Band gap: calculated and measured

InN (F-43m): calculated: PBEsol 0.00 eV; mBJ 0.60 eV; r²SCAN 0.00 eV | experiment: 0.61 eV (zincblende, direct)
A15 V3Si (Pm-3n): calculated: PBEsol 0.00 eV; r²SCAN 0.00 eV; LDA 0.00 eV | experiment: 0 eV (a metal, no gap)
BaCuSeF (P4/nmm): calculated: HSE06 2.55 eV; PBEsol 1.33 eV; r²SCAN 1.73 eV | experiment: 3.0 eV (298 K, bulk sample, undoped)
La4Ti3O12 (R-3): calculated: HSE06 4.57 eV; PBEsol 2.98 eV; r²SCAN 3.44 eV | experiment: 3.9 eV (optical gap, at an unstated temperature, from a diffuse-reflectance Tauc plot, on a powder)